{"formula": "L10 iron palladium", "case": "antiferromagnetic order between adjacent (001) planes", "xc": "DFT-PBEsol", "cell volume per atom [Å^3/atom]": 13.2}
{"formula": "full-Heusler Fe2SnTi", "case": "biaxially strained by -2.4% in the (001) plane", "xc": "DFT (r2SCAN)", "remark": "without LO-TO splitting", "highest Γ-point phonon frequency [cm-1]": 300}
{"formula": "HfZrO4", "sg": "P-4m2", "case": "+3% uniaxial strain along [110]", "xc": "DFT-PBEsol", "cell volume per atom [Å^3/atom]": 11.2}
{"formula": "Y3AlO6", "sg": "R-3", "xc": "DFT (LDA)", "remark": "doubtful", "orientationally averaged effective hole mass (harmonic average) [m0]": 1.925}
{"formula": "Hf2O8TiZr", "sg": "No. 25", "case": "at a pressure of 3 GPa", "xc": "DFT (r2SCAN)", "a-axis lattice constant [angstrom]": 3.515, "cell length b [angstrom]": 7.043, "length of lattice vector c [angstrom]": 5.158, "ρ_calc [g/cm³]": 8.116, "⟨d_NN⟩ [angstrom]": 1.991, "shortest Ti–neighbor distance in the first coordination shell [angstrom]": 1.922}
{"formula": "α-quartz GeO2", "sg": "P3221", "measured": "GeO2 (phase not stated): static permittivity = 7.44 (in the basal plane, 298 K, infrared)", "xc": "DFT-PBEsol", "total (electronic + ionic) dielectric constant": 6.4}
{"formula": "W4MoC5", "sg": "Cm", "case": "at 20 GPa", "xc": "DFT (LDA)", "DOS within ~0.2 eV of E_F [states/eV per atom]": 0.159}
{"formula": "hexagonal cadmium telluride", "xc": "Stillinger-Weber (force field)", "lowest optical phonon frequency at Γ (imaginary shown as negative) [cm-1]": 53.46}
{"formula": "LaNiSn", "sg": "No. 62", "xc": "DFT-PBE", "net spin moment [μB/atom]": 0.00}
{"formula": "divanadium pentasulfide (V2S5)", "sg": "No. 10", "case": "at a pressure of 1.5 GPa", "xc": "DFT (LDA)", "remark": "doubtful: it includes the strain energy of another functional's geometry", "relative enthalpy ΔH vs. the I4/mmm polymorph [meV atom⁻¹]": -181.1}
{"formula": "Al3Ga2InSb6", "sg": "No. 6", "xc": "DFT-PBEsol", "lowest optical phonon frequency at Γ (imaginary shown as negative) [cm-1]": 33.17}
{"formula": "MnFePdNi", "sg": "Cmmm", "case": "at 1.5 GPa", "xc": "DFT (LDA)", "remark": "doubtful", "DOS within ~0.2 eV of E_F [states/eV per atom]": 1.169}
{"formula": "Ga2Nb", "sg": "No. 139", "case": "at a pressure of 9 GPa", "xc": "DFT-PBEsol", "DOS within ~0.2 eV of E_F [states/eV per atom]": 0.790, "average Fermi velocity [10⁵ m/s]": 4.108}
{"formula": "cubic SrTiO3", "sg": "Pm-3m", "case": "at 5 GPa", "measured": "SrTiO3 (Pm-3m) at ambient pressure: volume = 11.85 Å³/atom (diffraction)", "xc": "rSCAN", "cell volume per atom [Å^3/atom]": 11.6}
{"formula": "GeS2Sn", "sg": "No. 166", "xc": "DFT-PBEsol", "E_f [eV atom⁻¹]": -0.37}
{"formula": "LaAu2", "sg": "P6/mmm", "xc": "DFT (LDA)", "DOS within ~0.2 eV of E_F [states/eV per atom]": 0.828, "average Fermi velocity [10⁵ m/s]": 4.523}
{"formula": "Cd3Pb2Se4Te", "sg": "No. 8", "xc": "PET-OMat-S (machine-learned potential)", "remark": "without LO-TO splitting", "highest Γ-point phonon frequency [cm-1]": 171}
{"formula": "PtSiV", "sg": "No. 216", "xc": "DFT-PBE", "E_f [eV atom⁻¹]": -0.48}
{"formula": "A15 trivanadium silicide", "sg": "No. 223", "case": "biaxially strained by -1% in the (111) plane", "xc": "DFT-PBE", "DOS within ~0.2 eV of E_F [states/eV per atom]": 1.465, "strain energy E_s [meV atom⁻¹]": 1.618, "mean in-plane stress σ_∥ (positive = tensile) [GPa]": -2.545}
{"formula": "HfSi2Zr", "sg": "No. 25", "xc": "DFT-PBEsol", "cell volume per atom [Å^3/atom]": 17.7}
{"formula": "GeNi2Si", "sg": "No. 26", "xc": "optB86b-vdW", "total density of states (TDOS) at E_F [states/eV per atom]": 0.282}
{"formula": "InO7ScZn4", "sg": "No. 194", "xc": "DFT (r2SCAN)", "bulk modulus B [GPa]": 154}
{"formula": "HfZrSnS6", "sg": "P3m1", "case": "at 2 GPa", "xc": "DFT-PBE", "a-axis lattice constant [angstrom]": 4.445, "length of lattice vector c [angstrom]": 11.18, "ρ_calc [g/cm³]": 5.044, "⟨d_NN⟩ [angstrom]": 2.623, "shortest Sn–neighbor distance in the first coordination shell [angstrom]": 2.850, "longest Sn–neighbour distance in the first coordination sphere [angstrom]": 2.857}
{"formula": "CaBiI", "sg": "Fmmm", "xc": "PET-OMat-S (machine-learned potential)", "E_f [eV atom⁻¹]": -0.86}